Computed values

MgBe2Se3 [Cc]; r2SCAN+rVV10; rigidity modulus 35 GPa; modulus of elasticity 91 GPa
orthorhombic Si$_2$BP [P222$_1$, no. 17]; AFQMC on the volume (with the RPA's size correction); AFQMC equilibrium volume 15.50 Å3/atom; AFQMC volume correction 0.3 %; auxiliary-field QMC bulk modulus B 128.6 GPa
tetragonal Tl$_2$HgSiSe$_4$ [I$\bar{4}$2m, no. 121]; AFQMC on cohesion (with the RPA's size correction); AFQMC cohesive energy 3.03 eV atom⁻¹; relative correlation contribution to the cohesive energy 51 %
orthorhombic copper scandium selenide CuScSe$_2$ [Pnma, no. 62], (1 0 0) surface plane; r2SCAN+rVV10; IP 5.7 eV
NbNiH3 [Cmcm]; r²SCAN; rigidity modulus 70 GPa; modulus of elasticity 186 GPa
Ti6N5 [C2/m]; r2SCAN with the coupling to phonons; electronic specific heat coefficient γ calculated with r2SCAN 18.76 mJ/(mol K²)
Ti3ZnO [Cmcm]; r²SCAN; rigidity modulus 98 GPa; modulus of elasticity 245 GPa
Cu2B2TeSe3 [C2]; HSE; calculated VBM–CBM gap 2.1 eV
tetragonal Zr-Pt compound ZrPt$_8$ [I4/mmm, no. 139], (1 1 0) surface plane; r²SCAN; workfunction 5.4 eV
orthorhombic silver antimonide Ag$_3$Sb [Pmmn, no. 59]; r²SCAN; V/N 19 Å3/atom; vs experimental value: volume = 19.03 Å³/atom (diffraction)
monoclinic yttrium oxide [C2/m, no. 12]; r²SCAN; ΔE$_f$ -3.8 eV atom⁻¹; vs experimental value: Y2O3 (Ia-3): formation enthalpy = -1905.3 kJ/mol (298 K)
cubic niobium zinc nitride Nb$_3$Zn$_3$N [Fd$\bar{3}$m, no. 227]; r²SCAN; ρ 8.28 g/cm3; decomposition energy (negative if stable) -34 meV/atom; cohesive energy per atom 4.68 eV atom⁻¹; total DOS at the Fermi energy 0.58 per eV per atom
cubic Mg-Ni-Sn compound MgNi$_2$Sn [Fm$\bar{3}$m, no. 225]; r²SCAN; bulk modulus K 130 GPa
Zr3Co8Cu [R3m]; r²SCAN; ρ 8.37 g/cm3; decomposition energy (negative if stable) 42 meV/atom; cohesive energy per atom 5.07 eV atom⁻¹; total DOS at the Fermi energy 0.97 per eV per atom
Cr3Si-type Nb$_3$Rh; r²SCAN; rigidity modulus 95 GPa; modulus of elasticity 248 GPa
tetragonal sodium iron boride NaFe$_4$B$_4$ [P4$_2$/n, no. 86], (1 1 0) surface plane; r²SCAN; workfunction 3.2 eV
orthorhombic Si$_2$(CN$_2$)N$_2$ [Aea2, no. 41]; HSE; calculated smallest valence-to-conduction band separation at the same k-point 5.82 eV
wurtzite zinc oxide; AFQMC on cohesion (with the RPA's size correction); AFQMC cohesive energy 3.82 eV atom⁻¹; relative correlation contribution to the cohesive energy 40 %; vs experimental value: cohesive energy = 728.18 kJ/mol (enthalpy of atomisation at 298.15 K)
trigonal Ti-Ta-Fe-Al compound TiTa$_2$Fe$_8$Al [P3m1, no. 156]; r²SCAN; ρ 9.32 g/cm3; decomposition energy (negative if stable) 38 meV/atom; cohesive energy per atom 5.26 eV atom⁻¹; total DOS at the Fermi energy 0.64 per eV per atom
La2O2Te [I4/mmm]; HSE; ΔE$_f$ -3.2 eV atom⁻¹
hexagonal Tc-Ir compound Tc$_3$Ir [P6$_3$/mmc, no. 194]; r²SCAN; ΔE$_f$ -0.2 eV atom⁻¹
NiPdSi [P-62m]; r²SCAN; ρ 8.60 g/cm3; decomposition energy (negative if stable) 41 meV/atom; cohesive energy per atom 5.08 eV atom⁻¹; total DOS at the Fermi energy 0.23 per eV per atom
tetragonal CuIn$_3$P$_2$Te$_2$ [P$\bar{4}$m2, no. 115]; r2SCAN+rVV10; bulk modulus K 61 GPa
hexagonal tantalum manganese germanide TaMnGe [P$\bar{6}$2m, no. 189]; the RPA on a reaction (on r2SCAN's orbitals); energy released by reactive uptake of N$_2$ in the random-phase approximation 3.58 eV per molecule
monoclinic Cd$_3$Se$_2$S [Cc, no. 9]; G₀W₀@HSE06; minimum direct energy gap E$_g$ from HSE06-based G₀W₀ 2.18 eV; difference between the lowest direct and fundamental band gaps (E$_{dir}$ − E$_g$) from G₀W₀ on top of HSE06 0.00 eV
L12 Ni$_3$Ge; a learned potential, harmonic, on a structure that the potential relaxed and DFT didn't; lowest Γ-point optical phonon frequency from a machine-learned potential (negative if imaginary) 173 cm-1; highest Γ-point phonon frequency without LO-TO splitting (machine-learning potential) 300 cm-1; minimum phonon frequency over cell-doubling q-points with a machine-learned interatomic potential (negative values denote imaginary frequencies) 93 cm-1; largest imaginary phonon frequency from a machine-learning potential (given as negative, 0 if none) 0 cm-1; highest phonon frequency from a machine-learned interatomic potential 315 cm-1; mean phonon frequency ⟨ω⟩ (MLIP) 196 cm-1
triclinic V$_2$Si$_2$O$_7$ [P$\bar{1}$, no. 2]; r²SCAN; bulk modulus K 176 GPa
orthorhombic SrCuO$_2$; r2SCAN+U; bulk modulus K 101 GPa
monoclinic Ca$_3$La(CN$_2$)$_2$F$_5$ [Cm, no. 8]; HSE; calculated VBM–CBM gap 5.5 eV
BeCdSn2P4 [I-4], (123) surface; r2SCAN+rVV10 (remark: may be polar); surface energy 1.0 J/m2
triclinic AgBiP$_2$S$_6$ [P$\bar{1}$, no. 2], (0 1 $\bar{1}$) surface plane; r2SCAN+rVV10; surface energy 0.2 J/m2
tetragonal titanium germanide Ti$_2$Ge [I4/mcm, no. 140], (1 0 1) surface plane; r²SCAN; workfunction 3.6 eV